Fr2GeH6 [Fm-3m] was studied in DFT-r2SCAN, where its formation energy per atom equals -0.09 eV/atom.

Within DFT-r2SCAN, TaNiIr₂ [#63] is found to have a density of 18.48 g/cm^3, a cohesive energy Ec of 7.30 eV/atom and an electronic density of states at the Fermi level N(EF) of 0.529 per eV per atom.

Within DFT-r2SCAN, GdPdSb [#186] is found to have an energy release (−ΔE) on reactive uptake of N₂ of 1.64 eV per molecule and a N₂ mass uptake (step 1) of 3.6 %.

Within DFT-HSE06, NaSbS₂ [#12] is found to have a computed minimum direct energy gap of 0.89 eV. As measured, NaSbS2 (alloy, Fm-3m) has a smallest direct gap of 2.0 eV (film, optical absorption).